Sr2RuSnO6 (I4/m), -1.6% biaxial strain in the (001) plane; GGA-PBEsol; mean atomic volume: 12.4 A^3/atom
cubic GeSe; r²SCAN+rVV10; mean atomic volume: 21.9 A^3/atom; vs experiment: GeSe (Pnma): volume = 22.57 Å³/atom (diffraction)